Computed values

MoIr in P-3m1 / rSCAN / cell volume per atom 15.1 Å3/atom; vs experiment: MoIr (Pmma): volume 14.64 Å³/atom (diffraction)
Li2ZrWO6 in P4/m / r²SCAN+rVV10 / cell volume per atom 11.6 Å3/atom
pentlandite Co9S8, biaxially strained by +0.75% in the (001) plane / MACE-MPA-0 (machine-learned potential) / cell volume per atom 14.0 Å3/atom; vs experiment: unstrained Co9S8 (Fm-3m): volume 14.39 Å³/atom (diffraction)
TaW2 in Fmmm / MACE-MPA-0 (machine-learned potential) / cell volume per atom 16.8 Å3/atom
ordered Hf0.75Zr0.25O2 in P-4m2 / GGA-PBE / cell volume per atom 11.3 Å3/atom
Zr2WMoS8 in Pm / PBE+D3(BJ) / cell volume per atom 19.0 Å3/atom
In3P2As in P3m1, biaxially strained by -1.5% in the (0001) plane / PET-OMat-S+D3(BJ) (machine-learned potential) / cell volume per atom 26.0 Å3/atom
tetragonal SrTiO3 in I4/mcm, -3.6% biaxial strain in the (001) plane / GGA-PBE / cell volume per atom 11.7 Å3/atom; vs experiment: unstrained SrTiO3 (I4/mcm): volume 11.84 Å³/atom (diffraction)
NaOsCa2O6 in Fm-3m / rVV10 / cell volume per atom 12.8 Å3/atom
O3-NaTiO2 in R-3m / SevenNet-l3i5 (machine-learned potential) / cell volume per atom 10.9 Å3/atom
ZrSnS3Se in P3m1, under 6 GPa / PET-OMAD-S+D3(BJ) (machine-learned potential) / cell volume per atom 19.4 Å3/atom
GeTe in F-43m / GGA-PBEsol / cell volume per atom 36.4 Å3/atom; vs experiment: GeTe (Fm-3m): volume 27.16 Å³/atom (diffraction)